First-principles data

r2SCAN+rVV10 gives Ba<sub>3</sub>P [#162] a volume per atom of 54 Å³ per atom. r2SCAN+rVV10 gives BiNbO4 [P2/c] a volume per atom of 13 Å³ per atom. Experiment gives BiNbO4 (P-1) a volume of 13.55 Å³/atom (diffraction). DFT-r2SCAN predicts that Mo3Te3I [R-3] has a volume per atom of 27 Å³ per atom. r2SCAN+rVV10 predicts that In7Ir9S24 [C2/m] has a volume per atom of 20 Å³ per atom. DFT-r2SCAN gives Ba<sub>3</sub>SnTe [#62] a volume per atom of 49 Å³ per atom. DFT-r2SCAN gives In<sub>6</sub>Sn<sub>5</sub> [#139] a volume per atom of 27 Å³ per atom. revTPSS gives AgGa<sub>4</sub>Al<sub>4</sub> [#139] a volume per atom of 16 Å³ per atom. DFT-HSE06 predicts that K3Na2LiAsP17 [P1] has a volume per atom of 26 Å³ per atom. DFT-r2SCAN gives Ga<sub>2</sub>Al<sub>3</sub>SeI<sub>8</sub>Br [#1] a volume per atom of 45 Å³ per atom. r2SCAN+U gives NaUF<sub>4</sub> [#143] a volume per atom of 14 Å³ per atom. B3LYP gives Ga<sub>2</sub>Ti<sub>8</sub>GeO<sub>21</sub> [#44] a volume per atom of 14 Å³ per atom. DFT-r2SCAN gives SrLa4O6 [C2/m] a volume per atom of 18 Å³ per atom. DFT-PBEsol predicts that Mg2ZnN2 [I4/mmm] has a volume per atom of 16 Å³ per atom. DFT-r2SCAN predicts that YBi15O24 [Pm] has a volume per atom of 17 Å³ per atom. HSEsol predicts that Na<sub>2</sub>In<sub>2</sub>Sb<sub>7</sub>As [#11] has a volume per atom of 31 Å³ per atom. r2SCAN+U predicts that Ca2CuOsO6 [P-1] has a volume per atom of 12 Å³ per atom. DFT-r2SCAN predicts that NiRh2ZrO6 [R3] has a volume per atom of 11 Å³ per atom. DFT-r2SCAN predicts that PtGeO<sub>4</sub> [#109] has a volume per atom of 10 Å³ per atom. DFT-r2SCAN predicts that PaOs2 [C2221] has a volume per atom of 18 Å³ per atom. r2SCANh gives HfCdP<sub>2</sub> [#156] a volume per atom of 22 Å³ per atom. DFT-r2SCAN gives ZrSi<sub>2</sub>O<sub>6</sub> [#162] a volume per atom of 9 Å³ per atom. DFT-r2SCAN gives Sc<sub>6</sub>O<sub>5</sub>N [#123] a volume per atom of 11 Å³ per atom. DFT-HSE06 predicts that Pb<sub>2</sub>Te<sub>7</sub>O<sub>16</sub> [#143] has a volume per atom of 20 Å³ per atom. r2SCAN+U gives orthorhombic CaMnO<sub>3</sub> a volume per atom of 10 Å³ per atom.